DFT results

Co2NiRh [Pmm2] was studied in rMS-RPBEl, where its D(E) averaged from about 0.2 eV below to about 0.2 eV above EF equals 0.737 states/eV per atom, its average vF equals 3.509 10⁵ m/s, its DOS spin polarization near EF equals -34.23 % and its highest spin moment of any atom equals 1.956 μ_B.
MoTi3 [Imma] was studied in v2-sregTM (remark: doubtful: the average over energy may be far from the value at the Fermi level itself, and can even change the other way), where its D(E) averaged from about 0.2 eV below to about 0.2 eV above EF equals 1.165 states/eV per atom.
Sc2AsSb [R-3m] was studied in PET-OMAD-S (machine-learned potential), where its B0 equals 77 GPa.
Within PET-OMat-S (machine-learned potential), SrCoGaO6 [P312] is found to have an atomic volume of 13.3 Å^3/atom.
LiO3 [Imm2] (+2.4% shear strain between [010] and [100]) was studied in PET-MAD-S 1.6 (machine-learned potential), where its strain energy per atom equals 0.411 meV atom⁻¹ and its stress in shear equals 0.593 GPa.
Fe4Si4U [I4/m] (+2.4% isotropic strain within the (001) plane) was studied in DFT (PBEsol) (remark: not the ground state; doubtful), where its average in-plane normal stress (+ tensile, − compressive) equals 5.091 GPa.
Within AM05, In2Ru [P4/mmm] (remark: doubtful: it includes the strain energy of another functional's geometry) is found to have a ΔEf of -0.05 eV atom⁻¹.
MnPb4 [Fmmm] was studied in r2SCAN meta-GGA (remark: not the ground state), where its net spin moment equals 0.00 Bohr magnetons per atom.
cubic perovskite F3NiTl [Pm-3m] was studied in DFT-LDA, where its highest spin moment of any atom equals 1.519 μ_B.
Within HSE06 hybrid DFT, Ga2Al2NP3 [Cm] is found to have a calculated direct gap Eg,dir of 1.180 eV and a hole effective mass (harmonic mean over directions) of 0.285 m₀.
Within r2SCAN meta-GGA, Sr3Sc4O9 [R3] (remark: doubtful) is found to have a hole effective mass (harmonic mean over directions) of 3.435 m₀.
BaO8V3 [C2/m] was studied in r2SCAN meta-GGA, where its atomic volume equals 15.1 Å^3/atom.
Within WC, As2Sc3Te [P6_3/mmc] (remark: doubtful: it includes the strain energy of another functional's geometry) is found to have a ΔEf of -1.46 eV atom⁻¹.
Within BEEF-vdW, Hg2MgMn2Te5 [Cm] (ISPIN = 1) (remark: doubtful: it includes the strain energy of another functional's geometry) is found to have an energy relative to the FM-initialized state of 1938 meV per Mn atom.
B2 TiRu [Pm-3m] (-1.5% uniaxial strain along [111]) was studied in SevenNet-l3i5 (machine-learned potential), where its atomic volume equals 14.6 Å^3/atom. As measured, unstrained TiRu (Pm-3m) has a volume of 14.47 Å³/atom (diffraction).
Within rVV10, In2O4Sr3Te2 [R-3m] is found to have a lowest Γ-point phonon frequency excluding acoustic modes (imaginary reported as negative) of 13.12 cm-1.